First-principles data

[PET-MAD-S 1.6 (machine-learned potential)] yttrium(III) fluoride in Pm-3m, cubic: volume per atom = 20.5 Å^3/atom; vs observed: YF3 (Pnma): volume = 11.95 Å³/atom (diffraction)
[N12] Mg2Zn5Hg3S6Se4 in C2: calculated E_gap = 1.20 eV
[GGA-PBEsol] SnCr4Se8 in F-43m, cubic, neutral antisite tin on the selenium sublattice (Sn_Se) (3-fold site), 26-atom supercell: electronic DOS in a window of about ±0.4 eV centered on the Fermi energy = 0.393 states/eV per atom, DOS spin polarization near EF = 7.73 %, total spin magnetic moment of the cell = 22.17 Bohr magnetons, largest on-site spin moment = 2.848 Bohr magnetons
[HSEsol+SOC] radium telluride in Fm-3m, cubic: bulk modulus K = 31 GPa
[GGA-PBEsol] Sr4GeSeI2 in P2/m, neutral Ge vacancy, 32-atom cell, from the pure elements: formation energy = 2.19 eV
[TM] OsOBrCl in C2/c, monoclinic (remark: doubtful: it includes the strain energy of another functional's geometry): ΔHf = -0.62 eV/atom
[HSE12] AcKSeTe in R3m, rhombohedral, (11-20) face, 9.3 Å slab: ionisation energy = 5.02 eV
[HISS] Ni3AgSn2Bi in Cm: calculated E_gap = 0.00 eV
[r²SCAN] Cd3PbSeS3 in Cm, monoclinic: bulk modulus K = 38 GPa
[LDA] cubic AlPt3: electronic DOS in a window of about ±0.4 eV centered on the Fermi energy = 0.604 states/eV per atom
[HSE] Cu3BeSe2Te2 in C2, monoclinic (remark: doubtful: it includes the strain energy of another functional's geometry): Be2SeTe–Cu2SeTe mixing energy (I-42d endmembers as reference) = 12.74 meV/atom
[SevenNet-l3i5 (machine-learned potential)] ReCrSc2CSi2 in P1, triclinic: volume per atom = 15.0 Å^3/atom
[PET-OMat-S (machine-learned potential)] AlTi2 in Pnma, orthorhombic, (100) face, 10.2 Å slab: specific surface energy = 1.81 J/m2
[GGA-PBEsol] α-potassium lutetium double tungstate, neutral oxygen vacancy (V_O) (site 4 of 4), 24-atom supercell: calculated width of the largest electronic gap close to EF = 2.797 eV, calculated energy separation between the highest filled and lowest empty states = 0.338 eV
[r²SCAN] Ir2PdSi2 in P4/mbm, (100) surface, 17.5 Å film: nearest-neighbor distance averaged over all atoms = 2.456 Å, film thickness (nucleus to nucleus) = 16.03 Å, shortest interatomic distance = 2.391 Å
[GGA-PBEsol] Zn5Se3Te2 in R3m, rhombohedral (remark: without LO-TO splitting): top zone-centre optical mode = 232 cm^-1